DFT results

SevenNet-l3i5 (machine-learned potential) predicts that Th3Pb2 in #127 has a single-crystal elastic constant C44 of 35.55 GPa, a VRH Poisson's ratio of 0.368, a polycrystalline longitudinal sound velocity of 2.970 km/s, a v_t (polycrystal) of 1.358 km/s and a Θ_D (elastic) of 143.4 K. PET-OMat-S (machine-learned potential) predicts that TiSiC2 in #115 has a single-crystal elastic constant C44 of 29.82 GPa, a VRH Poisson's ratio of 0.368, a polycrystalline longitudinal sound velocity of 8.298 km/s, a v_t (polycrystal) of 3.788 km/s and a Θ_D (elastic) of 555.8 K. MACE-MPA-0 (machine-learned potential) gives HfTa2NbN4 in #156 (P3m1 ordered phase, 10% dissimilar pairs) a single-crystal elastic constant C44 of 150.7 GPa, a largest normal-mode wavenumber at the simulation cell's Brillouin-zone center of 630.2 1/cm and a relative energy vs. the P3m1 ordering with 20% heteroatomic pairs of 0.307 meV/atom. PET-OMat-S (machine-learned potential) predicts that beta-Sn3N4 in #176 has a single-crystal elastic constant C44 of 20.18 GPa. PET-OMat-S (machine-learned potential) gives Pt6GeSi2 in #174 a single-crystal elastic constant C44 of 62.99 GPa, a VRH Poisson's ratio of 0.407, a polycrystalline longitudinal sound velocity of 3.932 km/s, a v_t (polycrystal) of 1.560 km/s and a Θ_D (elastic) of 212.6 K. TPSS gives face-centered cubic Cu a single-crystal elastic constant C44 of 99.35 GPa, a VRH Poisson's ratio of 0.335, a polycrystalline longitudinal sound velocity of 5.208 km/s, a v_t (polycrystal) of 2.593 km/s and a Θ_D (elastic) of 384.7 K. In the lab, Cu (Fm-3m) shows a C44 of 75 GPa (cubic, single crystal, 298 K), a Poisson's ratio of 0.34 (isotropic), a longitudinal speed of sound of 5010 m/s (298 K, rolled), a transverse speed of sound of 2270 m/s (298 K, rolled) and a Debye temperature of 320 K (approximate, rounded value). MACE-MPA-0 (machine-learned potential) predicts that tetragonal perovskite LaLiTi2O6 has a single-crystal elastic constant C44 of 72.86 GPa. PET-MAD-S 1.6 (machine-learned potential) gives wurtzite AlAs a single-crystal elastic constant C44 of 31.79 GPa. DFT (PBE) predicts that simple cubic Si (under 10 GPa) has a single-crystal elastic constant C44 of 4.56 GPa. PET-MAD-S 1.6 (machine-learned potential) gives TaRuN2 in P3m1 a single-crystal elastic constant C44 of 7.40 GPa and a VRH Poisson's ratio of 0.438. MACE-MPA-0+D3(BJ) (machine-learned potential) gives YGaO3 in P3m1 a single-crystal elastic constant C44 of 63.59 GPa, a VRH Poisson's ratio of 0.341, a polycrystalline longitudinal sound velocity of 5.106 km/s, a v_t (polycrystal) of 2.508 km/s and a Θ_D (elastic) of 360.7 K. PET-OMat-S+D3(BJ) (machine-learned potential) gives Al2TeSe in #160 a single-crystal elastic constant C44 of 8.35 GPa and a VRH Poisson's ratio of 0.248. MACE-MPA-0 (machine-learned potential) gives RuRhAl2 in #123 a single-crystal elastic constant C44 of 127.7 GPa, a VRH Poisson's ratio of 0.230, a polycrystalline longitudinal sound velocity of 6.954 km/s, a v_t (polycrystal) of 4.116 km/s and a Θ_D (elastic) of 569.7 K. MACE-MPA-0 (machine-learned potential) gives TaCrC2 in #166 a single-crystal elastic constant C44 of 161.6 GPa. MS2 predicts that TiN in #225 (under 9 GPa) has a single-crystal elastic constant C44 of 177.5 GPa, a VRH Poisson's ratio of 0.237, a polycrystalline longitudinal sound velocity of 10.73 km/s, a v_t (polycrystal) of 6.298 km/s and a Θ_D (elastic) of 991.1 K. Experiment gives TiN (Fm-3m) at ambient pressure a Poisson's ratio of 0.25, a longitudinal speed of sound of 9.4 km/s (Brillouin scattering) and a transverse speed of sound of 5.72 km/s (Brillouin scattering). Experiment gives TiN (cubic, Fm-3m) at ambient pressure a C44 of 163 GPa. Experiment gives TiN (rock-salt (B1), Fm-3m) at ambient pressure a Debye temperature of 636 K. PET-MAD-S 1.6 (machine-learned potential) gives Pb2SSe in R-3m a single-crystal elastic constant C44 of 39.19 GPa, a VRH Poisson's ratio of 0.294, a polycrystalline longitudinal sound velocity of 3.303 km/s, a v_t (polycrystal) of 1.783 km/s and a Θ_D (elastic) of 194.8 K. DFT (PBEsol) gives wurtzite InAs in P63mc (remark: doubtful) a single-crystal elastic constant C44 of 20.86 GPa, a VRH Poisson's ratio of 0.305, a theoretical Vickers hardness (H_v, empirical model) of 3.747 GPa, a polycrystalline longitudinal sound velocity of 3.983 km/s, a v_t (polycrystal) of 2.109 km/s and a Θ_D (elastic) of 230.4 K. Experiment gives InAs (F-43m) a Poisson's ratio of 0.3, a microindentation hardness of 380 kgf/mm², or 3.73 GPa, a longitudinal speed of sound of 4.2 km/s, a transverse speed of sound of 2.35 km/s and a Debye temperature of 249 K (bulk value). PET-MAD-S 1.6 (machine-learned potential) predicts that Sc3GaN4 in #166 has a single-crystal elastic constant C44 of 113.3 GPa, a VRH Poisson's ratio of 0.247, a polycrystalline longitudinal sound velocity of 8.806 km/s, a v_t (polycrystal) of 5.105 km/s and a Θ_D (elastic) of 763.6 K. MACE-MPA-0 (machine-learned potential) predicts that Ga7AlN2P6 in R3m has a single-crystal elastic constant C44 of 39.50 GPa. PET-OMAD-S+D3(BJ) (machine-learned potential) predicts that Ga3AlAs4 in #156 has a single-crystal elastic constant C44 of 29.17 GPa, a VRH Poisson's ratio of 0.273, a theoretical Vickers hardness (H_v, empirical model) of 5.455 GPa, a polycrystalline longitudinal sound velocity of 4.793 km/s, a v_t (polycrystal) of 2.677 km/s and a Θ_D (elastic) of 316.4 K. PET-OMat-S (machine-learned potential) predicts that NaBiTe2 in #160 (remark: doubtful: it relaxed to a cell whose proportions differ from the given one's by over 8%) has a single-crystal elastic constant C44 of 4.59 GPa, a VRH Poisson's ratio of 0.412, a polycrystalline longitudinal sound velocity of 2.047 km/s, a v_t (polycrystal) of 0.790 km/s and a Θ_D (elastic) of 75.70 K. SevenNet-l3i5 (machine-learned potential) predicts that Zn3Al2O6 in R3m has a single-crystal elastic constant C44 of 49.33 GPa, a VRH Poisson's ratio of 0.356, a polycrystalline longitudinal sound velocity of 7.010 km/s, a v_t (polycrystal) of 3.316 km/s and a Θ_D (elastic) of 501.1 K. DFT (PBE) predicts that Sn3GeSi2 in #156 (remark: doubtful) has a single-crystal elastic constant C44 of 30.17 GPa, a VRH Poisson's ratio of 0.256, a theoretical Vickers hardness (H_v, empirical model) of 4.608 GPa, a polycrystalline longitudinal sound velocity of 4.444 km/s, a v_t (polycrystal) of 2.546 km/s and a Θ_D (elastic) of 275.7 K. GFN1-xTB (tight binding) gives Ga2PAs in P-4m2 (on the lattice of Al2PAs) a single-crystal elastic constant C44 of 49.18 GPa, a VRH Poisson's ratio of 0.321, a polycrystalline longitudinal sound velocity of 5.466 km/s, a v_t (polycrystal) of 2.808 km/s and a Θ_D (elastic) of 336.7 K. Stillinger-Weber (force field) gives HgZnSTe in #160 a single-crystal elastic constant C44 of 21.65 GPa, a VRH Poisson's ratio of 0.336, a polycrystalline longitudinal sound velocity of 3.813 km/s, a v_t (polycrystal) of 1.894 km/s and a Θ_D (elastic) of 211.9 K. MACE-MPA-0 (machine-learned potential) gives LuScAl2O6 in #123 a single-crystal elastic constant C44 of 116.9 GPa, a VRH Poisson's ratio of 0.240, a polycrystalline longitudinal sound velocity of 7.780 km/s, a v_t (polycrystal) of 4.549 km/s and a Θ_D (elastic) of 704.2 K. DFT-LDA predicts that simple cubic Bi in Pm-3m has a single-crystal elastic constant C44 of 8.14 GPa and a VRH Poisson's ratio of 0.322. As measured, Bi (rhombohedral) has a Poisson's ratio of 0.33 (polycrystal, derived from measured elastic moduli). MACE-MPA-0+D3(BJ) (machine-learned potential) predicts that NbAs in #109 (at the lattice parameters of NbP) has a single-crystal elastic constant C44 of 119.8 GPa, a VRH Poisson's ratio of 0.327, a polycrystalline longitudinal sound velocity of 7.541 km/s, a v_t (polycrystal) of 3.824 km/s and a Θ_D (elastic) of 516.7 K. Experiment gives unstrained NbAs (Weyl semimetal phase, I41md) a Debye temperature of 450 K (single crystal, calorimetric, thermal relaxation calorimetry). MACE-MPA-0 (machine-learned potential) gives HfSnS4 in #82 a single-crystal elastic constant C44 of 4.45 GPa, a VRH Poisson's ratio of 0.185, a polycrystalline longitudinal sound velocity of 1.823 km/s, a v_t (polycrystal) of 1.133 km/s and a Θ_D (elastic) of 116.9 K. SevenNet-l3i5 (machine-learned potential) predicts that Bi2YLuO6 in #156 has a single-crystal elastic constant C44 of 52.93 GPa. SevenNet-0 (machine-learned potential) gives Na2V3Cl8 in #166 (remark: not the ground state) a single-crystal elastic constant C44 of 4.88 GPa, a VRH Poisson's ratio of 0.350, a polycrystalline longitudinal sound velocity of 3.529 km/s, a v_t (polycrystal) of 1.696 km/s and a Θ_D (elastic) of 196.5 K. MACE-MPA-0 (machine-learned potential) predicts that LiBiO3 in #167 has a single-crystal elastic constant C44 of 55.78 GPa, a VRH Poisson's ratio of 0.292, a polycrystalline longitudinal sound velocity of 4.955 km/s, a v_t (polycrystal) of 2.683 km/s and a Θ_D (elastic) of 384.2 K.